compound & space group & system & theory & calculated minimum direct energy gap [eV] & lab value \\
\hline
SnO & - & sheet & LDA & 2.757 & - \\
Na2SrSnO4 & P-6m2, hexagonal & uniaxially strained by -1.6% along [0001] & HSE06@PBE & 2.388 & - \\
Al3PAsSb & P3m1, trigonal & uniaxially strained by +1% along [11-20] & GW (G₀W₀@PBE) & 1.079 & - \\
CsRbSnI6 & F-43m & +0.75% uniaxial strain along [111] & HSE & 0.712 & - \\
Sr2TiSnO6 & I4/m, tetragonal & - & PBE0 & 5.228 & - \\
MgZn3O4 & Amm2 & -2% uniaxial strain along [010] & GGA-PBE & 1.288 & MgZn3O4 (alloy, P63mc): band gap 3.83 eV (film, optical absorption) \\
BaSr2Ti3O9 & P-3m1, trigonal & - & r²SCAN & 2.411 & - \\
zirconium(IV) silicate & Cmmm, orthorhombic & - & GW (G₀W₀@PBEsol) & 3.212 & - \\